{"compound": "orthorhombic CuTaS3", "space_group": "Pnma", "measured": "band gap = 1.24 eV (photoluminescence), optical gap = 1.0 eV (roughly, at an unstated temperature, by diffuse reflectance, on a powder)", "method": "GW (G0W0 from r2SCAN)", "calculated direct band gap [eV]": 1.19, "Z factor at the conduction band edge": 0.73, "calculated band gap including spin-orbit coupling [eV]": 1.17, "calculated direct band gap with SOC [eV]": 1.19}
{"compound": "tetragonal dimagnesium titanate", "method": "GW (G0W0 from r2SCAN)", "calculated direct band gap [eV]": 5.88}